1. InAuS3 [C2/c], +2.4% biaxial strain in the (100) plane: DFT-PBE CBM effective mass 0.73 m_0
2. GaAl₃N₄ [P4̄3m]: DFT-r2SCAN CBM effective mass 0.46 m_0
3. MgZnO2 [P-3m1], +2.4% uniaxial strain along [11-20], other dimensions held: r²SCAN+D3(BJ)-ATM CBM effective mass 0.34 m_0
4. Sr₂BiTaO₆ [Amm2]: DFT (LDA) CBM effective mass 0.87 m_0
5. InS, sheet, +1% biaxial strain in its plane: DFT-PBE (remark: doubtful) CBM effective mass 0.42 m_0
6. KLaSiS₄ [P2₁/m]: DFT-r2SCAN CBM effective mass 1.69 m_0
7. wurtzite zinc monoxide, +1% axial strain in the [11̄00] direction: PW91 CBM effective mass 0.16 m_0; vs expt.: unstrained ZnO (hexagonal (C6v), P63mc): electron mass 0.28 m_e (single crystal)
8. cubic strontium titanium trioxide, -2% axial strain in the [110] direction: r²SCAN+rVV10 CBM effective mass 0.58 m_0; vs expt.: SrTiO3 (Pm-3m): electron mass 1.5 mₑ (a cyclotron mass, at a low temperature, by quantum oscillations, on electron-doped single crystals)
9. titanium(IV) oxide (TiO₂) [P3₂21], +0.8% axial strain in the [11̄00] direction: PBEsol+U CBM effective mass 1.39 m_0; vs expt.: unstrained TiO2 (anatase, I41/amd): electron mass 1 m_e (single crystal)
10. SnSiO₄ [P2₁], at 4.5 GPa: DFT-PBE CBM effective mass 0.48 m_0
11. NaLiTa₂O₆ [Cmmm]: DFT-r2SCAN CBM effective mass 0.45 m_0
12. PbSnI4 [R-3m], +1.5% biaxial strain in the (0001) plane, other dimensions held: rev-vdW-DF2 CBM effective mass 0.34 m_0
13. ceria (ceric oxide): DFT-PBE (remark: doubtful) CBM effective mass 3.22 m_0
14. Sr₂HfTiO₆ [Amm2], (001) biaxial strain, ε = +1%: DFT-PBEsol CBM effective mass 2.22 m_0
15. Rb4Pd3Ni3S8 [C2], +1% biaxial strain in the (001) plane: DFT-PBE (remark: doubtful) CBM effective mass 1.08 m_0
16. In4TeSeS2, sheet: DFT-r2SCAN CBM effective mass 0.22 m_0
17. SiSe2 [C2], -2% biaxial strain in the (001) plane: DFT-PBEsol CBM effective mass 0.51 m_0
18. Si₂GeO₆ [C222], (001) biaxial strain, ε = +0.8%: DFT-PBEsol CBM effective mass 0.54 m_0
19. clinopyroxene magnesium metagermanate: DFT-PBE CBM effective mass 0.36 m_0
20. orthorhombic chromium(III) vanadate, (010) biaxial strain, ε = +2.4%: DFT-PBEsol (remark: not the ground state; doubtful) CBM effective mass 0.98 m_0
21. ScGe₂SbS₅ [P3m1]: DFT-r2SCAN (remark: doubtful) CBM effective mass 0.85 m_0
22. AlBNAs [P6̄m2]: RPBE+D3 CBM effective mass 0.16 m_0
23. HfZr3O8 [P-4m2], +0.8% biaxial strain in the (001) plane: DFT-PBE CBM effective mass 0.85 m_0
24. BaCaHf₂O₆ [P4/mmm]: vdW-DF-cx CBM effective mass 0.48 m_0